Simulation summary

Crystal  Space group  Method  Result  measured
tetragonal BaH$_2$ (barium hydride)  No. 129  r2SCAN+rVV10  V/N 18 A^3/atom  BaH2 (Pnma): volume = 18.54 Å³/atom (diffraction)
tetragonal ThSbAs  No. 129  DFT-r2SCAN  crystal density 8.85 g cm⁻³; energy relative to the most stable decomposition products -18 meV atom⁻¹; E$_{coh}$ per atom 4.94 eV per atom; DOS(E$_F$) 0.26 per eV per atom  -